Calculated properties

SevenNet-l3i5 (machine-learned potential) gives hexagonal Zn3S2Te (P63mc) a formation energy of -0.63 eV per atom.

DFT-PBEsol predicts that orthorhombic HfPdSi (Pnma) ((001) in-plane biaxial strain of +3%) has an atomic volume of 16.4 Å^3/atom. Measurements on unstrained HfPdSi (Pnma) find a volume of 16.05 Å³/atom (diffraction).

HSE06+D3 gives C10F8 (P21/c) a calculated band gap Eg of 4.08 eV.

TASK gives cubic NaBa2O6At (Fm-3m) (remark: doubtful) a hole effective mass (harmonic mean over directions) of 1.886 m0.

DFT (LDA) gives triclinic CuFeCl3I (P1) (remark: not the ground state) a maximum local spin moment of 3.519 μ_B.

LAK predicts that Cs2TlCl5 (I4mm) has a hole effective mass (harmonic mean over directions) of 2.084 m0.

PBEsol+DMFT gives orthorhombic Ta3NbW2Co2 (Pmm2) (in the Ta3NbW2Ru2 lattice) a largest local d moment surviving at long times in the paramagnet of 0.636 μ_B, a max. d-shell μ_inst of 1.732 μ_B and a QP mass enhancement of 1.572.

DFT (r2SCAN) gives Mo4W5 (C2/m) (-3% biaxial strain in the (001) plane, other dimensions held) an average nearest-neighbor distance of 2.657 Å, a minimum first-shell distance around Mo of 2.654 Å and a longest center-to-vertex distance in the Mo coordination polyhedron of 2.719 Å.